DFT results

GaBCO, 2D slab by DFT-PBE -> theoretical min. direct gap 1.429 eV
BiNbP2I2 (P2/m) by PBE+D3(BJ) -> mean Bi-site bond distance (CN = 4) 2.749 Å
GeSi3C6 (Cm) by GFN1-xTB (tight binding) (remark: doubtful: it relaxed to a cell whose proportions differ from the given one's by over 8%) -> bulk modulus K 170 GPa
InBNSb (P3m1) by DFT (LDA) (remark: without LO-TO splitting) -> highest phonon wavenumber at q = 0 (without LO–TO splitting) 865 1/cm
InBiSb2Te6, 2D slab, +2.4% biaxial strain in its plane by PBE+D3 (remark: doubtful) -> theoretical min. direct gap 0.783 eV
fluorite-type Sn2Pt by DFT-r2SCAN -> elastic tensor component C44 25.70 GPa, Hill-averaged Poisson ratio 0.376, speed of sound (longitudinal, polycrystalline) 3.709 km/s, shear sound speed (polycrystalline) 1.651 km/s, Debye temperature derived from elastic moduli 196.1 K
Cs2SiBrI5 (I4mm) by DFT-PBE -> min. optical phonon freq. at Γ (imag. as negative) 18.29 1/cm
W3VS6Se2 (P3m1) by DFT-PBE (remark: doubtful: it includes the strain energy of another functional's geometry) -> heat of formation -0.78 eV per atom
PbCr2SnO6 (P4mm) by rev-vdW-DF2 -> V/N 12.8 Å³ per atom
Mn3AgNa5O6 (C2/c) by PBE+U -> total magnetic moment per atom 0.00 μB per atom
ZnHgS2 (R3m), +3% biaxial strain in the (0001) plane by PET-OMat-S (machine-learned potential) -> V/N 24.4 Å³ per atom
InLiCs2Cl6 (P4/mmm), +0.8% biaxial strain in the (001) plane by MACE-MPA-0 (machine-learned potential) -> V/N 32.3 Å³ per atom [experiment: unstrained InLiCs2Cl6 (R-3m): volume 28.02 Å³/atom (diffraction)]